Computed values

According to PET-MAD-S 1.6+D3(BJ) (machine-learned potential), orthorhombic ordered Hg₀.₂₅Zn₀.₂₅Cd₀.₅S in Amm2 has an atomic volume of 23.6 Å^3/atom. At the PBEsol level, orthorhombic Fe₃B in Pnma shows an atomic volume of 9.2 Å^3/atom. At the r2SCAN level, orthorhombic Y₄BSeS₂ in Cmmm shows an atomic volume of 21.6 Å^3/atom. According to SevenNet-l3i5 (machine-learned potential), Ir4Ni in C2/m has an atomic volume of 14.1 Å^3/atom. At the r2SCAN level, Sc4Ir3Ag in R-3m shows an atomic volume of 17.3 Å^3/atom. At the MACE-MPA-0 (machine-learned potential) level, orthorhombic Fe₃Al₂ in Fdd2 shows an atomic volume of 12.4 Å^3/atom. According to PBEsol, monoclinic Ba₃Sr₃BiSb₂Cl₃ in Cm has an atomic volume of 36.0 Å^3/atom. According to SevenNet-l3i5 (machine-learned potential), orthorhombic ZnIn₂SiN₄ in Fmm2 has an atomic volume of 13.2 Å^3/atom. At the PBEsol level, hexagonal ordered K₀.₅Na₂.₅P in P-6m2 shows an atomic volume of 25.3 Å^3/atom. According to PBEsol, BaAgF6 in R-3m has an atomic volume of 14.5 Å^3/atom. At the r2SCAN level, orthorhombic Pt₅PdCo₆ in Immm (remark: doubtful: the cells may be in different spin or electronic states, so their differences needn't come from the stated change) shows an atomic volume of 13.3 Å^3/atom. At the MACE-MPA-0 (machine-learned potential) level, rhombohedral Sc₃WHf₃N₈ in R-3m shows an atomic volume of 11.9 Å^3/atom. According to PBEsol, monoclinic Cs₂ZnSnTe₂Se₂ in C2 has an atomic volume of 34.2 Å^3/atom. At the r2SCAN level, trigonal ordered ZnSe₀.₅Te₀.₅ in P3m1 shows an atomic volume of 25.6 Å^3/atom. According to PBEsol, triclinic ordered CdBe₂Se₂.₅S₀.₅ in P1 has an atomic volume of 19.5 Å^3/atom. At the HSE06 level, hexagonal CsSnSb in P6₃mc shows an atomic volume of 41.6 Å^3/atom. According to r2SCAN, BaAuGe2 in Cmcm has an atomic volume of 24.7 Å^3/atom. At the PBEsol level, trigonal Pd₉SnPb₂ in P-3m1 shows an atomic volume of 16.2 Å^3/atom. According to r2SCAN, WC-type VN has an atomic volume of 8.5 Å^3/atom. In experiments on VN (Fm-3m), the volume is 8.79 Å³/atom (diffraction). At the PBEsol level, monoclinic NiCu₅Al₄ in Cm shows an atomic volume of 13.0 Å^3/atom. At the r2SCAN level, monoclinic Sr₃Al₂As₄ in C2/m shows an atomic volume of 27.3 Å^3/atom. According to PBEsol, monoclinic BaCuCoF₆ in C2 has an atomic volume of 15.4 Å^3/atom. According to r2SCAN+rVV10, monoclinic Sn₂TeSeO₁₀ in C2 has an atomic volume of 14.7 Å^3/atom. At the r2SCAN+rVV10 level, monoclinic MnPt₅ in C2/m (remark: not the ground state) shows an atomic volume of 15.0 Å^3/atom.